r2SCAN meta-GGA gives Ga26 N25 Na8 (space group P3m1) (wavelength: 633, thickness: 10) a contrast of the reflectance between polarisations at 633 nm of 8 points, a mean absorption of a small sphere in water from 400 to 700 nm of 9.7 μm² per μm³, a mean absorption of a small sphere in water from 700 to 1350 nm of 33.1 μm² per μm³ and a mean ε2 of the transitions between bands from 800 to 2500 nm of 10.6.
r2SCAN meta-GGA predicts that CsAlH₄ (caesium aluminium hydride) (space group F4̄3m) has a volume of 21.3 Å³/atom.
HSE06 hybrid DFT gives ferroelectric orthorhombic hafnium(IV) oxide a computed least direct gap of 6.35 eV, a density of 10.46 g/cm³ and an energy above competing phases of 24 meV/atom. As measured, HfO2 (monoclinic, P21/c) has a smallest direct gap of 5.61 eV (powder, 300 K, diffuse reflectance). As measured, HfO2 (phase not stated) has a density of 10.2 g/cm³.
r2SCAN meta-GGA gives Ga3 In7 Sn1 (space group I4mm) a least plasma energy over polarisations of 8.03 eV and a mean ε2 of the transitions between bands from 800 to 2500 nm of 83.9.
r2SCAN+rVV10 predicts that Ta2Si2C3P2 (space group P-3m1) has a density of 7.37 g/cm³, an energy above competing phases of 295 meV/atom, a cohesive energy of 6.60 eV/atom and a states at Fermi level of 0.06 per eV per atom.
r2SCAN meta-GGA predicts that WC-type ZrSe (space group P6̄m2) has a computed band gap of 0.00 eV.
linear response in r2SCAN gives H6 Na2 Pd1 Zn1 (space group Fm3̄m) an electron-phonon coupling λ in r2SCAN of 0.53.
r2SCAN meta-GGA predicts that Ca2 Ga1 Si3 (space group R3m) has a formation energy of -0.45 eV/atom.